First-principles data

Within r²SCAN, intermetallic LaRh2Pt3 (Cmmm) is found to have a V/N of 18.1 Å^3/atom.
Within PET-OMat-S (machine-learned potential), a neutral Pd-site vacancy (next to 12 Pd) in intermetallic Pd3Ni (P4/mmm) (32-atom cell, Pd-rich) is found to have a formation energy of 1.29 eV.
Ta on the Y site in yttrium hafnium nitride (Y2HfN3) (I4/mmm) (1 in 10) was studied in r²SCAN-L (remark: doubtful: it includes the strain energy of another functional's geometry), where its energy of substitution equals 1.88 eV.
A (0 0 1)-oriented surface of sodium iridium oxide (Na2IrO4) (C2/m) (10.4 Å film) was studied in r²SCAN, where its electron work function equals 4.63 eV.
Within optB86b-vdW, tantalum vanadium iron phosphide (TaVFe2P2) (Pmn2_1) (remark: doubtful: it includes the strain energy of another functional's geometry) is found to have an alloy formation enthalpy from the Pnma parent compounds VFeP and TaFeP of 7.222 meV/atom.
Within GGA-PBEsol, neutral H in an interstitial position in calcium indium aluminum sulfide (CaInAlS4) (Cmcm) (28-atom cell) is found to have a calculated maximum gap around the Fermi energy of 0.741 eV and a calculated energy gap between occupied and unoccupied states of 0.000 eV.
In the lab, undoped Sr2SnO4 (Cmce) shows an optical gap of 4.6 eV (roughly, at an unstated temperature, by optical absorption). Re on the Sn site in strontium tin oxide (Sr2SnO4) (P4_2/ncm) (1 in 4) was studied in HSE06 (remark: doubtful), where its calculated maximum gap around the Fermi energy equals 2.307 eV.
intermetallic Mo4Co3 (P6/mmm) was studied in r²SCAN, where its B_0 equals 285 GPa.
BaCaAsP (P3m1) was studied in GGA-PBEsol, where its Debye temperature from elastic wave velocities equals 272.0 K.
Within GGA-PBEsol, a (0 0 1)-oriented surface of scheelite-type LiScF4 (12.5 Å film) is found to have a conduction band minimum below the vacuum level of 3.09 eV.
Within PET-OMat-S (machine-learned potential), intermetallic Y2Fe2Ga (P2/m) is found to have a Voigt–Reuss–Hill shear modulus of 31.83 GPa, a Hill-averaged Young's modulus of 84.14 GPa, a Poisson's ratio (Hill) of 0.322, a speed of sound (longitudinal, polycrystalline) of 4.454 km/s, a transverse elastic wave velocity in the polycrystal of 2.285 km/s and a Debye temperature from elastic wave velocities of 282.8 K.
A (11-20)-oriented surface of intermetallic Pt2NiCuAl6 (P3m1) (8.3 Å film) was studied in GGA-PBEsol, where its surface formation energy equals 1.58 J/m2.
Within vdW-DF2, Bi substituting for Sn in Au2AgIn2Sn (P-4m2) (1 in 4) is found to have a density of states within about 0.4 eV of the Fermi energy of 0.354 states/eV per atom.
Fe substituting for Ti in TiS3 (P21/m) (1 in 8) was studied in r²SCAN+rVV10, where its energy of substitution equals 4.83 eV.
Within r²SCAN, a neutral Cu-site vacancy in barium lanthanum copper oxide (BaLaCuO4) (I4mm) (35-atom cell) is found to have a density of states within about 0.4 eV of the Fermi energy of 0.243 states/eV per atom.
BaH4O2Br2 (C2/c) was studied in HSE06, where its calculated maximum gap around the Fermi energy equals 5.672 eV and its calculated energy gap between occupied and unoccupied states equals 5.672 eV.
A thin film exposing the (11-20) face of strontium tin germanide (SrSn2Ge2) (about 10 Å thick (on the ordered crystal's own axes), with Pb for the outermost Sn) was studied in SOGGA, where its electron work function equals 3.67 eV.
In3GaAl2AsSb5 (P1) was studied in MACE-MPA-0 (machine-learned potential), where its speed of sound (longitudinal, polycrystalline) equals 3.849 km/s, its transverse elastic wave velocity in the polycrystal equals 2.055 km/s and its Debye temperature from elastic wave velocities equals 216.2 K.
A (11-20)-oriented surface of ordered Cd0.25Hg0.75Se0.5Te0.5 (R3m) (8.9 Å film) was studied in GGA-PBEsol, where its conduction band minimum below the vacuum level equals 4.41 eV.
Within LDA, Ru on the Co site in intermetallic Ti2CoAl3 (P6_3/mmc) (16.7% Ru) is found to have a density of states within about 0.4 eV of the Fermi energy of 1.060 states/eV per atom, a spin polarisation near the Fermi level of 0.27 %, a net μ_spin per cell of 6.126 μ_B and a highest spin moment of any atom of 0.327 μ_B.
Within HSE06+D3(BJ), a 2D slab of TaPt2SSe5 (Cm) (2 layers) (remark: doubtful) is found to have an electron work function of 4.39 eV.
Neutral S on the Se site (site 4 of 7) in ordered Sn0.5Ge0.5S0.25Se1.75 (P3m1) (36-atom cell) was studied in HSE06+D3(BJ), where its calculated maximum gap around the Fermi energy equals 0.552 eV and its calculated energy gap between occupied and unoccupied states equals 0.552 eV.
A (1 0 0)-oriented surface of intermetallic Ca2CdBi2 (Cmc2_1) (4.7 Å film) was studied in vdW-DF2, where its conduction band minimum below the vacuum level equals 4.28 eV.
The (110) surface of Ag4CuIn (P4/mmm) (4.2 Å film) was studied in HSE06 (remark: doubtful: it includes the strain energy of another functional's geometry), where its surface formation energy equals 0.82 J/m2.
Y on the Sn site in kesterite Cu2ZnSnSe4 (1 in 4) was studied in r²SCAN, where its energy of substitution equals -2.92 eV.
A (1 0 0)-oriented surface of calcium iridium platinum silicide (CaIrPtSi2) (P4/nmm) (8.2 Å film) was studied in optB86b-vdW (remark: doubtful: it includes the strain energy of another functional's geometry), where its surface formation energy equals 1.70 J/m2.
Experiment gives bulk MoNi4 (I4/m) a band gap of 0 eV (metallic, no gap). The (100) surface of MoNi4 (I4/m) (5.7 Å film) was studied in HSE06, where its calculated bandgap energy equals 0.00 eV.
As on the S site (site 7 of 7) in ordered TaWS3.5Se0.5 (Cm) (1 in 21) was studied in r²SCAN+D3(BJ), where its cell parameter a equals 15.50 Å, its unit-cell parameter b equals 3.265 Å, its c lattice constant equals 11.32 Å, its mean distance between the dopant and its 3 nearest neighbours equals 2.556 Å and its relative change in volume per atom equals 0.263 %.
A (1 1 0)-oriented surface of intermetallic InSn (I4_1/amd) (3.4 Å film) was studied in r²SCAN, where its electron work function equals 4.14 eV.
Within HSE06, a (0 1 0)-oriented surface of LuHOSe (P2_1/m) (3.9 Å film) is found to have a slab thickness d between the centres of the outermost atoms of 4.195 Å and a shortest interatomic distance of 0.959 Å.
Within GGA-PBEsol, a (100) film of Nb2In5 (about 10 Å thick, with Zn for the outermost In) is found to have a mean nearest-neighbour distance of 2.827 Å, a separation of the outermost nuclei along the surface normal of 8.708 Å and a substituent–host NN distance in the slab of 2.675 Å.
intermetallic RuPb2 (P4_2/mnm) was studied in PET-MAD-S 1.6 (machine-learned potential), where its Voigt–Reuss–Hill shear modulus equals 34.29 GPa, its Hill-averaged Young's modulus equals 89.37 GPa and its Poisson's ratio (Hill) equals 0.303.